Simulation summary

DFT-HSE06 gives AgS2Y (R3m, rhombohedral) a calculated band gap Eg of 2.61 eV. r2SCANh gives Ge5O24TiZn12 (P1, triclinic) a calculated min. direct gap of 3.87 eV, a calculated energy gap including spin-orbit interaction of 3.86 eV, a density ρ of 4.70 g cm⁻³ and a decomposition energy (negative if stable) of 11 meV per atom. r2SCAN+rVV10 gives O3Rb4Sn (Pbca, orthorhombic) a bulk elastic modulus of 27 GPa. DFT-r2SCAN gives In6Se7 (P21/m, monoclinic) a volume of 26.4 Å3/atom. In experiments on In6Se7 (P21), the volume is 25.55 Å³/atom (diffraction). DFT-r2SCAN gives Ta2Mn3Ir (R-3m) a lowest E_f (antisite pair) of 0.51 eV. DFT-r2SCAN gives MoN6Ti5 (C2/m, monoclinic) a shear modulus G of 181 GPa and a modulus of elasticity of 454 GPa. DFT-HSE06 gives AlAsGaP (R3m, rhombohedral) a calculated min. direct gap of 2.15 eV and a calculated energy gap including spin-orbit interaction of 2.00 eV. DFT-r2SCAN predicts that Au4Si4Th3 (Immm, orthorhombic) has a volume of 20.8 Å3/atom. r2SCAN+rVV10 gives BaLi2Mg2Si2 (R-3m, rhombohedral) an E_f of -0.37 eV atom⁻¹. the study of a defect (r2SCAN, against HSE06's band edges) predicts that an oxygen vacancy (V_O) in InO3Rb3 (P21/c, monoclinic) has a formation energy of V_O at midgap in the O-poor limit of -0.25 eV. DFT-HSE06 gives As4Ga2SiZn (I-42m, tetragonal) a calculated min. direct gap of 1.76 eV. DFT-r2SCAN predicts that a neutral gallium vacancy (V_Ga) in As26Ga27N (P1, triclinic) has a change in net magnetic moment per vacancy of 0.00 μ_B.